Computed values

Ca5Ga4Pb [P4/mmm] by r²SCAN+rVV10 => DOS within ~0.2 eV of E_F 0.381 states/eV per atom
C6H18Cr2N12 [No. 148], at a pressure of 2 GPa by LDA (remark: doubtful) => electron effective mass m* 4.20 mₑ
Ni3GeTe2 [No. 194] by LDA => DOS within ~0.4 eV of E_F 0.585 states/eV per atom
Mn2FePtNi8 [No. 8], +1.6% biaxial strain parallel to (100), zero out-of-plane strain by HISS => DOS within ~0.4 eV of E_F 0.217 states/eV per atom, spin polarisation in the vicinity of the Fermi level -11.51 %, highest spin magnetic moment among all atomic sites 4.079 μB
3R-ScCuO2, +3% isotropic strain within the (0001) plane by HSE06 => a-axis lattice constant 3.326 Å, cell parameter along the c axis 16.85 Å, ρ 4.336 g/cm³, mean nearest-neighbor separation 1.913 Å, min. Sc–1NN distance 2.154 Å, largest Sc–ligand distance in the first coordination shell 2.154 Å [observed: unstrained ScCuO2 (delafossite, R-3m): a = 3.22, c = 17.099 Å]
MgAs4O8 [No. 2] by HSE06 (remark: doubtful: a label or description may not fit the structure that was computed) => ρ 3.761 g/cm³, cell parameter along the c axis 7.462 Å
Ba2ScAuO6 [No. 225] by MACE-MPA-0 (machine-learned potential) => bulk modulus K 134 GPa
Fe5In2Si [No. 69] by PBEsol (remark: not the ground state) => DOS within ~0.4 eV of E_F 1.094 states/eV per atom, highest spin magnetic moment among all atomic sites 2.182 μB
LiCdI3 [C2/m] by optB88-vdW => E_form -1.2 eV/atom
MgHfN2 [No. 156], -1.5% biaxial strain parallel to (11-20), zero out-of-plane strain by PET-MAD-S 1.6 (machine-learned potential) => E_strained − E_unstrained 7.789 meV atom⁻¹, mean in-plane stress σ_∥ (positive = tensile) -6.956 GPa
Sc4CSeS2 [F222] by PBEsol => average volume per atom 17 Å³ per atom
Ni5CuAl4 [No. 123] by N12 => calculated band gap 0.0 eV
TiZrCN [No. 99] by PBEsol => E_form -1.4 eV/atom
CaTe [Pm-3m] by HSE06 => calculated band gap 0.4 eV [observed: CaTe (Fm-3m): optical gap = 4.1 eV]
SnW3Se8 [Imm2] by GFN1-xTB (tight binding) (remark: doubtful: it relaxed to a cell whose proportions differ from the given one's by over 8%) => calculated band gap 0.0 eV
tetragonal tungstia [No. 130], -0.75% [001] uniaxial strain by HSE06 => calculated lowest direct band-gap energy E_dir 2.135 eV, median optical excitation energy 5.776 eV [observed: unstrained WO3 (P21/c): smallest direct gap = 3.5 eV (direct optical gap, photoelectrochemical)]